First-principles data

Measurements on Sr2Pt2In (C2/c) find a volume of 24.86 Å³/atom (diffraction). PET-OMat-S (machine-learned potential) gives Sr2Pt2In (C2/c) a volume of 25.8 Å³ per atom. optPBE-vdW gives IrRh2Zn (I4/mmm) a volume of 14.2 Å³ per atom. DFT-HSE06 gives Mn2Hf3S8 (C2/m) (remark: doubtful: two programs disagree under PBEsol) a volume of 21.6 Å³ per atom. Measurements on Cu2ZnSiS4 (Pmn21) find a volume of 18.26 Å³/atom (296 K, diffraction). DFT-PBEsol gives kesterite-type Cu2ZnSiS4 a volume of 17.6 Å³ per atom.